DFT results

Calculations on the gas-phase ligand exchange IrCp(CO)2 + AlCl3 → IrCl(CO)2 + AlCpCl2 with ωB97X-D3(BJ) yield an entropy of the singlet transition state for step 2 of 2 relative to the separated reactants at 298 K and 1 bar of -189.9 J/(mol K) and a ΔZPVE (TS minus isolated reactants, singlet PES, step 2 of 2) of 0.4 kJ mol⁻¹.
Calculations on Al(N(CH3)2)F2 adsorbed on Al/Co-terminated CoAl(110) with detailed balance with unit sticking on optB88-vdW//rev-vdW-DF2 (remark: the same calculation in rev-vdW-DF2 missed its lab check on binding energies) yield a desorption rate constant at 200 °C, log10(k/s⁻¹) of -5.6, a desorption rate constant at 300 °C, log10(k/s⁻¹) of -1.5 and a desorption rate constant at 400 °C, log10(k/s⁻¹) of 1.4.
Calculations on SiH3(NiPr2) on clean anatase TiO2(101) (0.86 intact molecules per nm²) with r²SCAN+rVV10 yield a net atoms-in-molecules (Bader) charge on the adsorbate of 0.08 e and a ΔE_vac on adsorption of -0.64 eV.
Calculations on substitutional F at a site 4.6 Å below the W(100) surface (fluorine relaxes away from the ideal site) with RPBE on rescaled rev-vdW-DF2 geometries (remark: the same calculation in rev-vdW-DF2 missed its lab check on pure metals) yield a ΔE for host + HF(g) → host with F replacing one W + ½ H2(g) + W(s) of 5.36 eV.
Calculations on SiFCH3 bound to the silicon-terminated (10-11) face of hexagonal-phase MoSi2 with rev-vdW-DF2 yield a net QTAIM charge on the adsorbate of 0.04 e, a change in work function due to adsorption of one adsorbate per 1.07 nm² of -0.16 eV and a harmonic ν_max of the adsorbate of 3032 1/cm.
With LDA, we obtain for polar o-ZrO2 with 6.25% of the cations replaced by Sc and 1.56% of the O sites left vacant as compensation ((111) film with εxx = εyy = +3% in the film plane, one Zr30Sc2O63 SQS supercell, all polar units switched together via the tetragonal phase) (remark: not checked against measurements; the polar phase is strongly distorted; the tetragonal structure is distorted) a relative energy of the reversed state (initial state = 0, dopants not redistributed) of 10.0 meV per formula unit and a Ps along c (ΔP/2) of 41.6 μC cm⁻².
With DD-r²SCAN, we obtain for the Ti-H pair (Ti_{Hf}–H_{i}) in monoclinic HfO2 (ground-state configuration in each charge state) (remark: not checked against measurements) a relaxation volume (charge state +1, electron reservoir at the VBM) of -3.7 Å3, a relaxation volume of the defect with charge +1, electron chemical potential at the CBM of -2.4 Å3, a biaxial strain coefficient of the formation energy ((001) plane, tensile strain positive) in charge state +1, Fermi energy at the valence-band maximum of 91 meV/% and a strain derivative of the defect formation energy under uniaxial tension along [100], charge state +1, Fermi level at the VBM of 48 meV/%.
With r²SCAN+rVV10, we obtain for the Hacac(enol)/clean AlN(10-10) adsorption system (coverage 1.08 per nm², reacted: split into C5H7O2 (on Al and N) and H (on N), 1 O-H bond opened) (remark: not checked against measurements; other products may be lower) a reactive adsorption energy relative to the gas-phase molecule (negative = exothermic) of -5.01 eV.
With r2SCAN, we obtain for an O atom (neighbours In at 2.03 Å (which has 4 O), In at 2.14 Å (4 O), In at 2.17 Å (6 O); 2.0 Å from the defect) at an O vacancy (charge +2; the missing O was bonded to 4 In; nearest metals In at 2.2 Å, In at 2.2 Å, In at 2.7 Å, In at 3.4 Å and In at 3.7 Å) in amorphous oxide with a metal composition of In:Ga:Zn = 4:1:1 (remark: such values missed their lab check; a learned potential made the glass; includes a lasting rearrangement of the glass) a C_Q(¹⁷O) of 6.35 MHz and a η (EFG) of 0.11.
With r2SCAN, we obtain for Au2Be [I4/mmm] (remark: not checked against measurements) an open-sheet share of the Fermi surface area of 83 % and a closed electron pockets, proportion of FS area of 16 %.
Calculations on the aqueous-phase reaction of HF with SiH2(OH)-SiH(SiH3)2 (Si cluster model) that breaks the Si-Si bond (associative pathway, 3 additional explicit waters, etchant concentration 1 mol/L) with r²SCAN-D4/SMD//B3LYP-D4 (remark: this method missed its lab check) yield a Gibbs energy change ΔG for forming the prereaction complex from the separated reactants at 25 °C of 17.4 kJ mol⁻¹, a ΔG‡(TS1) vs. separated reactants (Si–F formation + H transfer, 25 °C) of 52.3 kJ mol⁻¹, a G_rel of the 1st intermediate (adduct, T = 25 °C, referenced to separated reactants) of 42.5 kJ mol⁻¹, a free energy of the second transition state (Si–Si bond breaking) with respect to the isolated reactants at 25 °C of 67.9 kJ mol⁻¹, a relative Gibbs energy ΔG of INT2 (bond cleaved, incoming group bound to the central atom, 25 °C, separated reactants as zero) of 46.8 kJ mol⁻¹ and a ΔG‡ of TS3 (step with 3 H transfers) with respect to the separated reactants at 25 °C of 44.0 kJ mol⁻¹.
Calculations on N on O's site in amorphous InGaZnO4 of low density (5.53 g/cm³) (at an O site originally bonded to Ga at 1.87 Å, In at 2.11 Å, In at 2.24 Å, In at 2.42 Å) with DD-PBE0 (remark: a learned potential made the glass; not checked against measurements, and a related check on crystals missed; one site in one model) yield a reaction energy for filling the oxygen vacancy with ½N2 (charge state 0 → -1, Fermi level at the CBM, negative if favorable) of -0.17 eV and a reaction energy for filling the oxygen vacancy with ½N2 (charge state +2 → -1, Fermi level at the CBM, negative if favorable) of -1.25 eV.
With ωB97M-V//ωB97X-D3(BJ), we obtain for the gas-phase dissociation Ir(CO)(NH3)⁻ → Ir(NH3)⁻ (as loosely held pieces) + CO (remark: not checked against measurements; unsure, as CCSD(T) disagrees; includes a large, rough spin-orbit shift) a ΔE of dissociation at 0 K of 2.80 eV.
Calculations on the reaction C2H3O2* + H2 → AcOH + H* at a full inhibitor layer of acetic acid (bound by AcOH + OH* → C2H3O2* + H2O; 5.7 per nm²) on OH-covered wurtzite CoO(0001) (5.7 bridging OH/nm²) as a model for the native oxide on Co (simulation cell cross-section 1.40 nm²) with r²SCAN+rVV10 (remark: this method missed its lab check on layers' densities and losses) yield a reaction energy to the adsorbed products, relative to the separated reactants of 0.57 eV, an E(separated products) − E(separated reactants) of 2.08 eV and a desorption energy of the gaseous by-product of 1.51 eV.
Calculations on the reaction Ge2H6(g) → GeH3* + GeH3* (dissociative adsorption; GeH3 goes to the Ge atom and GeH3 to the Si atom) at the two atoms of one dimer (bare Ge and bare Si) on otherwise H-covered Ge(001)-2×1 (2.56 nm² cell) with transition-state theory on RPBE//r²SCAN+rVV10 (remark: r2SCAN+rVV10 missed its lab check on barriers) yield a log₁₀ of the rate of crossing the barrier from the gas, per free site, in s⁻¹, at p = 1 Torr and T = 300 °C of -6.3, a log₁₀ of the rate of crossing the barrier from the gas, per free site, in s⁻¹, at p = 1 Torr and T = 400 °C of -5.2 and a log₁₀ of the rate of crossing the barrier from the gas, per free site, in s⁻¹, at p = 1 Torr and T = 500 °C of -4.3.
With r²SCAN+rVV10, we obtain for an isolated slab with 6 metal-atom layers built from bulk antipolar Pbca Hf0.5Zr0.5O2 in the (100) orientation (2×1 periodicity, adsorbate-free, plane-by-plane Hf/Zr alternation, hkl relative to a 10.0 × 5.2 × 5.1 Å cell) (remark: not checked against measurements) a CN_eff (cation layer 1 from the surface, two-face average) of 5.1, a CN_eff (cation layer 2 from the surface, two-face average) of 6.5 and a CN_eff (cation layer 3 from the surface, two-face average) of 6.8.
With ωB97M-V/C-PCM//B3LYP-D4 with no outer waters, we obtain for the aqueous equilibrium [Cu(H2O)4]⁺ + C4H5NO4²⁻ ⇌ [Cu(C4H5NO4)(H2O)]⁻ + 3 H2O (ligand, in any protonation state: iminodiacetate) (remark: the same calculation in ωB97M-V/SMD missed its lab check) a lg K for complex formation at 25 °C of 16.1.
With HISS, we obtain for a vacancy of Al in alpha-Al2O3 [R-3c] (net spin 2 μB at charge +1 and 3 μB at charge 0, in a metastable form at charge 0) a mass-weighted displacement ΔQ between charge states +1 and 0 of 4.95 amu^½ Å and a largest single-atom relaxation between charge states +1 and 0 of 0.89 angstrom.
With r2SCAN, we obtain for N on Si's site next to interstitial O in diamond cubic Si [Fd-3m] (charge +1, Cs symmetry, local vibrational mode: the 3rd highest of 3) an angular deviation from ⟨110⟩ of the motion of the nitrogen atom in the defect of 8 °.
With scalar-relativistic ωB97M-V, we obtain for an isolated Y⁰–Nb⁰ atom pair (lowest-energy state found, zero impact parameter, as a function of c.m. collision energy) (remark: not checked against measurements) a r_min at 1 eV of 1.868 angstrom, a r_min at 3 eV of 1.768 angstrom, a r_min at 10 eV of 1.607 angstrom, a r_min at 30 eV of 1.407 angstrom, a r_min at 100 eV of 1.150 angstrom and a r_min at 300 eV of 0.908 angstrom.
Calculations on one He atom in compacted amorphous SiO2 (diffusion bottleneck of a single cell, in an Si8O8 ring, centered 1.91 Å from the closest atom of the guest-free glass, closest contact d(He–O) = 2.16 Å) with rev-vdW-DF2 on r²SCAN+rVV10 geometries (remark: not checked against measurements; the glass is a bond-switching model) yield a bottleneck energy of the easiest permeation path through the glass, relative to the permeant in vacuum of 0.60 eV and an activation energy for diffusion, from the most stable site to the top of the easiest path through the glass of 0.65 eV.
With r²SCAN+rVV10, we obtain for Sb(SiMe3)3 adsorbed on bare Cu(111) (0.67 intact molecules per nm²) a min. d(Sb–Cu), adsorbate Sb to surface Cu of 2.85 angstrom, a largest Δr(Sb–Si) upon adsorption of 0.058 angstrom and a largest Δr(Si–C) upon adsorption of -0.010 angstrom.
With LDA, we obtain for polar o-Hf0.5Zr0.5O2 with 6.25% of the cations replaced by Al and 1.56% of the O sites left vacant as compensation ((001) layer strained biaxially by +1%, random alloy modelled by a single Hf15Zr15Al2O63 SQS, no domain walls, long axis as 1 and polarization direction as 3, fluorite taken as the nonpolar reference) (remark: not checked against measurements) a piezoelectric tensor component e33 of -1.80 C/m2, a piezoelectric tensor component e31 of -1.76 C/m2, a piezoelectric tensor component e32 of -1.69 C/m2, a piezoelectric tensor component e15 of -0.37 C/m2 and a piezoelectric tensor component e24 of 0.93 C/m2.
Calculations on the transition state of the gas-phase reaction Hf(CH3O)(MeCp)2(CH3) + Si(OH)(NH2)3 → Hf(OSi(NH2)3)(MeCp)2(CH3) + CH3OH (singlet path; second reactant: a molecular model of a silanol on nitride; surface modeled: silicon nitride) with ωB97X-D3(BJ) yield a length of the forming H–O bond of 1.21 angstrom and a Mayer bond order (MBO) of the H–O bond being formed of 0.41.
With PBEsol, we obtain for H atoms dispersed at random in the lattice interstices of WSi2 [I4/mmm] (3.2 defects per 100 lattice sites) a smallest nearest-neighbour separation between hydrogen atoms of 3.08 angstrom, a d_min(H–W) of 1.85 angstrom, a d_min(H–Si) of 1.78 angstrom, a smallest nearest-neighbour separation between tungsten atoms of 3.18 angstrom, a d_min(W–Si) of 2.52 angstrom and a smallest nearest-neighbour separation between silicon atoms of 2.50 angstrom.
Calculations on a hexagonal wurtzite Ga0.67Sc0.33N(0001) slab between the Nb-terminated (111) surfaces of two NbN electrodes shorted together (8-cation-layer film, minority cations ordered in zigzag chains, NaCl-type NbN electrodes strained to the film's lattice, monodomain, sharp interfaces) with LDA on r²SCAN+rVV10 geometries (remark: the same calculation in HSE06 missed its lab check; the electrode is strained by up to 6.2%) yield an EC − EF at the interface that the polarisation points away from of 1.06 eV, an electron barrier Φe at the interface with positive bound polarization charge of 0.88 eV, an EF − EV at the interface that the polarisation points away from of 2.05 eV and a φBp at the interface where P points from the film into the electrode of 2.22 eV.
With ωB97M(2)//PBE0-D3(BJ), we obtain for the gas-phase reaction ZrMe(NMe2)3 → ZrMe(NMe2)2 + NMe2 (remark: not checked against measurements) a DH_298 (bond dissociation enthalpy) of 384.5 kJ mol⁻¹.
Calculations on an In atom (bonded to 6 O at 2.13 to 2.32 Å) in a-InZnO (In:Zn = 1:3) (sample 3, generated by quenching, no defect introduced) with r²SCAN with semicore states (remark: such values missed their lab check, which had only other elements; a learned potential made the glass) yield a C_Q (e²qQ/h) of ¹¹⁵In of -177 MHz.
With RPBE//r²SCAN+rVV10, we obtain for the reaction N(g) → N(surface) on clean Al(110) surface after uptake of 13.3 N atoms/nm² (0.90 nm^2 surface supercell) (remark: r2SCAN+rVV10 missed its lab check; a rebuilt layer, which a real surface needn't reach) an average reaction energy from zero to this coverage of -6.68 eV.
Calculations on the aqueous cleavage of the In-Sb bond of In(OH)2(H2O)-SbH2 (a cluster model of InSb) by water (3 further explicit waters, in pure water, hydrolysis) with r²SCAN-D4/SMD//B3LYP-D4 (remark: this method missed its lab check; the metal has fewer neighbors than in many solids, so may react far more easily than its film; the metal may hold too few waters; ωB97M-V's barriers on metals are below measured ones) yield a maximum Gibbs energy rise from the reactants or any minimum to a later transition state at 25 °C of 123.4 kJ mol⁻¹ and a log10 of the Eyring rate constant per bond (s⁻¹) in pure water at 25 °C of -8.8.
With RPBE//rev-vdW-DF2, we obtain for the reaction Al(N(CH3)3)* → Al* + N(CH3)3* on Al-terminated Al3Ta(110) (remark: this method puts whole depositions too far uphill) a reaction energy with each species adsorbed separately of -0.23 eV.
Calculations on Pt2Si [I4/mmm] with rev-vdW-DF2 yield a formation energy from the elements of -0.67 eV/atom. As measured, Pt2Si (I4/mmm) has a formation enthalpy of -190 kJ/mol (298.15 K, calorimetry).